Computed values

With DFT (r2SCAN), we obtain for MnP-type FeP (space group Pnma) a largest atom-resolved magnetic moment of 1.17 Bohr magnetons, a saturation magnetisation μ_0M_s of 0.00 T, a spin polarization ratio at the Fermi energy (absolute value) of 0.0 % and a lowest energy among non-FM spin configurations, referenced to FM of -74 meV per magnetic atom. In experiments on FeP (Pnma), the ordered moment is 0.37 μB (MnP-type orthorhombic, helimagnetic, for Fe, neutron diffraction).

Calculations on CoSi₂-contacted silicon with a type-B interface and 1/3 P occupancy of plane 0 at a doping level of 2×10²⁰/cm³ with VASP (PBE) yield an n-type Schottky barrier height of 0.425 eV, a depth of the Fermi level E_F inside the slab's energy bands of 0.00 eV and a base-10 logarithm of the contact resistivity to n-type material of -8.67 Ω cm².

With DFT (r2SCAN), we obtain for Li₃Te₂ (space group P4/nmm) a formation energy per atom of -0.96 eV per atom.

Calculations on F₄LiRh (space group P2₁/c) with hybrid DFT (HSE06) yield a theoretical lowest direct bandgap of 3.07 eV and a crystal density of 4.60 g/cm³.